According to MACE-MPA-0+D3(BJ) (machine-learned potential), Na2NbPO6 [R32] has a formation energy of -2.08 eV per atom.
At the SCAN level, W4GaAlC2 [P-6m2] (uniaxially strained by -1% along [0001]) shows a density of states within about 0.2 eV of the Fermi energy of 0.485 states/eV per atom.
At the PBE level, Pr4Co5P5 [Cmcm] shows a V/N of 17.2 A^3/atom.
According to r2SCAN+rVV10, CaAl2HfO6 [P4/mmm] has a theoretical lowest direct bandgap of 3.376 eV.
At the PBEsol level, Y2O2Se (yttrium oxyselenide) [I4/mmm] shows a polycrystalline shear modulus in the Voigt-Reuss-Hill approximation of 31.50 GPa, a Hill Young's modulus E_H of 84.67 GPa, a second-order elastic constant C11 of 205.7 GPa, a second-order elastic constant C12 of 47.93 GPa and a second-order elastic constant C13 of 39.90 GPa.
At the PBEsol level, Fe3Co3Ga2C [P4mm] (P = 1.5 GPa) shows a net spin moment of 0.80 μ_B/atom.
At the PBE level, GaNbCGe [R3m] shows a crystal density of 5.899 g/cm^3, a mean nearest-neighbour (NN) spacing of 2.162 angstrom, a unit-cell parameter a of 3.362 angstrom, a lattice parameter c of 21.33 angstrom and an average nearest-neighbor distance at the 3-coordinate Nb site of 2.089 angstrom.
At the PET-OMat-S (machine-learned potential) level, LaPd2Ga3 [P6/mmm] (remark: without LO-TO splitting) shows a highest Γ-point phonon frequency of 224 cm-1.
According to r2SCAN, SiO2 (silica) [C2221] (+2% biaxial strain parallel to (001)) has an E(ε) − E(0) of 1.600 meV/atom and a mean in-plane stress σ_∥ (positive = tensile) of 1.272 GPa.
At the r2SCAN level, CuIn [P4/mmm] shows a V/N of 17.1 A^3/atom.
At the LDA level, TiWO5 [Amm2] shows a density of states within about 0.2 eV of the Fermi energy of 0.106 states/eV per atom.
According to PBE, NiAl [R-3m] (on the lattice of NiPt) has a mean nearest-neighbour (NN) spacing of 2.503 angstrom and an average nearest-neighbor distance at the 12-coordinate Al site of 2.734 angstrom.
At the LDA level, Fe2CoNi [Pmmm] (uniaxially strained by -1% along [010]) shows a density of states within about 0.2 eV of the Fermi energy of 1.594 states/eV per atom, a mean magnitude of the group velocity on the Fermi surface of 1.988 10⁵ m/s, a spin polarization near the Fermi level of 36.43 % and a maximum atom-resolved spin moment of 1.721 μB.
According to PBEsol, GeSi7 [R3] (-1.5% biaxial strain in the (0001) plane, other dimensions held) has an E(ε) − E(0) of 5.602 meV/atom and a mean in-plane stress σ_∥ (positive = tensile) of -3.343 GPa.
Measurements on unstrained BaZrO3 (Pm-3m) find a volume of 14.73 Å³/atom (diffraction). According to rigid-ion Morse (force field), cubic barium zirconate [Pm-3m] (+1.5% biaxial strain parallel to (001)) has a V/N of 15.1 A^3/atom.
At the r2SCAN+rVV10 level, PtTeSe [P3m1] shows a theoretical E_gap of 0.00 eV.
Experiment gives BaPd2As2 (P4/mmm) a band gap of 0 eV (a metal, no gap). At the PBE level, BaPd2As2 [P4/mmm] shows a theoretical E_gap of 0.00 eV.
At the EAM (force field) level, CuAl3 [I4/mmm] shows a V/N of 15.6 A^3/atom.
At the PBE level, Cd2BeS2Se [P3m1] shows a crystal density of 4.532 g/cm^3, a mean nearest-neighbour (NN) spacing of 2.358 angstrom, a unit-cell parameter a of 3.984 angstrom, a lattice parameter c of 10.05 angstrom and an average nearest-neighbor distance at the 4-coordinate Be site of 2.296 angstrom.
According to HSE06, a nanosheet of AlOCl (aluminium oxychloride) (using the VOCl cell parameters) has a conduction band minimum below the vacuum level of 2.25 eV.
In the lab, Co2P (rhomb, Pnma) shows a formation enthalpy of -0.6474 eV/atom (298 K). At the LDA level, Co2P (dicobalt phosphide) [Fm-3m] shows a formation energy of -0.71 eV per atom.
In experiments on unstrained PbS (NaCl type, Fm-3m), the band gap is 0.42 eV. At the GW (G0W0@PBE) level, galena (lead(II) sulfide) (+2.4% [001]/[110] shear strain) shows a theoretical E_gap of 0.63 eV.
At the LDA level, SnZnS2 [P-6m2] shows a formation energy of -0.46 eV per atom.
According to rev-vdW-DF2, SnMgO2 [Cm] (remark: doubtful) has a reciprocal of the direction-averaged inverse hole effective mass of 1.450 m_e.
According to LDA, cubic elpasolite Rb2KVF6 has a density of states within about 0.2 eV of the Fermi energy of 0.754 states/eV per atom, a spin polarization near the Fermi level of 100 % and a maximum atom-resolved spin moment of 1.700 μB.
At the LDA level, MgZnO2 [R-3m] shows a polycrystalline shear modulus in the Voigt-Reuss-Hill approximation of 106.2 GPa, a Hill Young's modulus E_H of 267.7 GPa and a total-energy difference E − E_Pmc21 of -80.16 meV/atom.
According to MACE-MPA-0 (machine-learned potential), CdZnGe2O6 [R3] (remark: without LO-TO splitting) has a highest Γ-point phonon frequency of 648 cm-1.
At the PBE level, a nanosheet of ordered Zr0.5Ti0.5Te2 (isotropic in-plane strain of +1.2%) shows an E(ε) − E(0) of 1.831 meV/atom and a mean in-plane stress (σ_xx + σ_yy)/2 (negative in compression) of 0.709 N/m.
According to PBE+U, V3AgO6 [P2] has a net spin moment of 0.40 μ_B/atom.
According to GFN1-xTB (tight binding), wurtzite Si0.5Ge0.5 [P63mc] (+1.2% biaxial strain parallel to (0001)) has a V/N of 23.6 A^3/atom.
According to PBE, ordered W0.5Mo0.5O3 [Cmmm] has a V/N of 15.3 A^3/atom.
According to LDA (VWN), cubic tantalum carbide has a density of states within about 0.2 eV of the Fermi energy of 0.316 states/eV per atom and a mean magnitude of the group velocity on the Fermi surface of 9.509 10⁵ m/s.